DFT results

* RuAsSe in P2_1, monoclinic, carriers: holes, per-atom: 0.1: r2SCAN superconducting temperature with 0.1 holes per atom in r2SCAN 11.9 K, superconducting temperature by anisotropic theory with 0.1 holes per atom in r2SCAN 12.6 K, electron-phonon coupling λ with 0.1 holes per atom in r2SCAN 0.93, logarithmic mean energy of the phonons that couple with 0.1 holes per atom in r2SCAN 16.5 meV
* ZnSi8P in P-3m1: r2SCAN energy of formation -0.1 eV per atom
* Na2InBi intermetallic in Fm-3m, cubic: r2SCAN+rVV10 shear modulus 21 GPa, Young's modulus 51 GPa
* dirhodium trioxide (Rh2O3) in Ia-3, cubic: r2SCAN calculated band gap 0.6 eV [lab value: Rh2O3 (I, R-3c): band gap 1.4 eV]
* Pd2HfS6 (palladium hafnium sulfide) in R-3m, rhombohedral, start: r²SCAN, carriers: electrons: G0W0@r2SCAN, with spin-orbit coupling where it matters, averaged at 300 K, over all directions mean electron mass by G0W0 0.58 mₑ
* pyrochlore Y2Ti2O7 in Fd-3m: r2SCAN net moment 0.0 μB per atom
* KAl3GeSb2 in Pnnm, orthorhombic, temperature: 300: r2SCAN lattice thermal conductivity along c at 300 K by the Boltzmann equation in r2SCAN 8.53 W/(m K)
* Fe3NiP10S2 in P-1, start: HSE06: G0W0@HSE06 with spin-orbit coupling margin of the class by G0W0 0.31 eV, inversion energy by G0W0 (negative if inverted) 0.31 eV
* PtHfO4 (platinum hafnium oxide) in Cmmm, orthorhombic: an optimally tuned hybrid (PBE-based) tuned share of exact exchange at short range 21.3 %, spread of the Wannier function that it's tuned on 0.84 Å²
* BiAsO4 in C2/c: r2SCAN+rVV10 bulk modulus 151 GPa
* PaRu3C (protactinium ruthenium carbide) in Pm-3m, cubic: r2SCAN+rVV10, with independent particles film's extinction coefficient k at 365 nm 3.25, film's refractive index n at 365 nm 4.21
* Sc3ZrN4 (scandium zirconium nitride) in Pm-3m, cubic, spin-orbit: if heavy: phonons alone in r2SCAN, at 300 K phonon-limited resistivity at 300 K in r2SCAN, with any correction for spin-orbit coupling 11.78 μΩ cm, mean free path of electrons at 300 K in r2SCAN, with any correction for spin-orbit coupling 16.2 nm
* NaMgScTeSe2 in Imm2, (010) surface: r2SCAN ionization potential 4.3 eV
* Pt2ThSe4 (platinum thorium selenide) in I4_1/a, tetragonal: r2SCAN net moment 0.0 μB per atom
* KMnHTe in Cmcm, orthorhombic: r2SCAN+rVV10 density 3.64 g/cm³, energy above competing phases 148 meV/atom, cohesive energy 2.85 eV/atom
* CuBO2 in I-42d, temperature: 300, grain: 20: Boltzmann equation in PET-MAD, on a structure that the potential relaxed and DFT didn't mean lattice thermal conductivity in grains of 20 nm at 300 K by the Boltzmann equation in a learned potential 3.96 W/(m K)
* CrPd2 intermetallic in Immm, orthorhombic: r2SCAN volume 15 Å³ per atom
* molybdic anhydride (MoO3) in P31m, trigonal: HSE06 calculated band gap 3.6 eV [lab value: MoO3 (orthorhombic, Pnma): band gap 3.03 eV (powder, UV-vis diffuse reflectance)]
* β-sulfur(VI) oxide in P2_1/c, monoclinic, (10-3) face: r2SCAN+rVV10 surface energy 0.1 J/m²
* Ti2FeNiSn2 intermetallic in P-4m2, tetragonal: r2SCAN bulk modulus 118 GPa
* Al3CrZr24N32 (aluminum chromium zirconium nitride) in Pm-3m, cubic: r2SCAN (remark: the magnetic order is undecided) net moment 0.1 μB per atom
* CsGeSe2 in C2/m, monoclinic, (310) face: r2SCAN+rVV10 surface energy 0.3 J/m²
* CeTa3S6 in P6322: HSE06 calculated band gap 1.1 eV
* Gd3ScO6 in Cmc21: r2SCAN, quasi-harmonic to first order mean linear thermal expansion at 300 K by r2SCAN 8.8 10⁻⁶/K, mean linear thermal expansion from 300 to 1000 K by r2SCAN 9.9 10⁻⁶/K, mean Grüneisen parameter at 300 K by r2SCAN 1.52, thermal pressure coefficient at 300 K by r2SCAN 3.65 MPa/K